According to HSE06, tetragonal ordered Sr0.75Ca0.25H2 (I4/mmm) has a mean atomic volume of 16 Å³/atom. At the r2SCAN+D3(BJ) level, tetragonal ZrNbGe2Sb2 (P4mm) (-2% isotropic strain within the (001) plane) shows a mean atomic volume of 19 Å³/atom. According to MACE-MPA-0 (machine-learned potential), zinc-blende SiC (+0.5% isotropic strain within the (111) plane) has a mean atomic volume of 11 Å³/atom. Experimentally, unstrained SiC (F-43m) has a volume of 10.35 Å³/atom (diffraction). According to r2SCAN, tetragonal TiZn2Ge (P4/mmm) has a mean atomic volume of 15 Å³/atom. At the r2SCAN level, orthorhombic ordered Cs0.25K0.75Cl (Cmmm) (+4.5% isotropic strain within the (010) plane) shows a mean atomic volume of 37 Å³/atom. At the rev-vdW-DF2 level, Janus SnSSe (P3m1) (under uniaxial strain of +3% in the [11-20] direction) shows a mean atomic volume of 25 Å³/atom. At the GFN1-xTB (tight binding) level, GaAl6P7 (R3m) shows a mean atomic volume of 22 Å³/atom. At the HISS level, tetragonal CaPtSiGe2 (I4mm) (-1.2% isotropic strain within the (110) plane) shows a mean atomic volume of 19 Å³/atom. According to r2SCAN+rVV10, orthorhombic ScCo2BSi (Fmm2) has a mean atomic volume of 12 Å³/atom. At the PBEsol level, tetragonal Sr2Se3 (I41md) (4 GPa) shows a mean atomic volume of 25 Å³/atom. According to HSE06, triclinic K3ZnF6 (P-1) (-3% isotropic strain within the (001) plane) has a mean atomic volume of 16 Å³/atom. At the HSE06 level, orthorhombic Ag2TiSeTe2 (Cmc21) shows a mean atomic volume of 30 Å³/atom.